## 4H-NbSe2 (P-6m2)
r²SCAN+rVV10 results
V/N: 22.4 Å³ per atom
experiment: volume 22.24 Å³/atom (diffraction)

## Re2SbO6 (C2/c)
r2SCAN results
V/N: 12.1 Å³ per atom

## orthorhombic barium chloride (Pnma, No. 62)
r2SCAN results
V/N: 29.6 Å³ per atom
experiment: volume 29.24 Å³/atom (diffraction)

## CoNi (R-3m)
r2SCAN results
V/N: 10.6 Å³ per atom

## COs2SiY (Cmcm, No. 63)
r2SCAN results
V/N: 15.2 Å³ per atom

## olivine-type InLiO4Si
HSE06 results
V/N: 11.1 Å³ per atom
experiment: volume 11.02 Å³/atom (293 K, diffraction)

## O8SnTi3 (Immm, No. 71)
r²SCAN+rVV10 results
V/N: 10.8 Å³ per atom

## strontium magnesium molybdate (I4/m, No. 87)
r²SCAN+U results
V/N: 12.3 Å³ per atom
experiment: Sr2MgMoO6 (P-1): volume 12.29 Å³/atom (diffraction)